Q: What does r2SCAN+rVV10 give for TaNb2Se5 (P21/m)?
A: The mean atomic volume is 21.3 A^3/atom.

Task: estimate the DFT-r2SCAN result for Fe2Ni (Pnma).
Answer: bulk modulus K 184 GPa
Experiment gives Fe2Ni (alloy, Fm-3m) a bulk modulus of 101.6 GPa (298 K, adiabatic).

Q: What does r2SCAN+rVV10 give for BiCu3O4 (P2/m)?
A: The calculated density is 7.18 g/cc, the signed distance to the hull of all other phases (positive above) is 120 meV per atom and the energy of cohesion is 4.11 eV atom⁻¹.

Q: What does DFT-r2SCAN give for Li3SrCuS3 (R3m)?
A: The net magnetization is 0.00 μB/atom.

Q: What does r2SCAN+rVV10 give for AlTiSe3 (P63/mmc)?
A: The calculated density is 4.61 g/cc, the signed distance to the hull of all other phases (positive above) is 90 meV per atom, the energy of cohesion is 4.45 eV atom⁻¹ and the total DOS at the Fermi energy is 0.23 per eV per atom.

Q: What does DFT-r2SCAN give for SrCdHf2O6 (P42/nmc)?
A: The calculated density is 8.32 g/cc, the signed distance to the hull of all other phases (positive above) is 1 meV per atom and the energy of cohesion is 6.48 eV atom⁻¹.

Task: estimate the DFT-r2SCAN result for ZnPd2SiO5 (P2221).
Answer: calculated density 5.74 g/cc and signed distance to the hull of all other phases (positive above) 49 meV per atom

Task: estimate the DD-RSH-CAM with spin-orbit coupling result for PtP2S6 (C2/m).
Answer: calculated Eg^dir − Eg (DD-RSH-CAM) 0.22 eV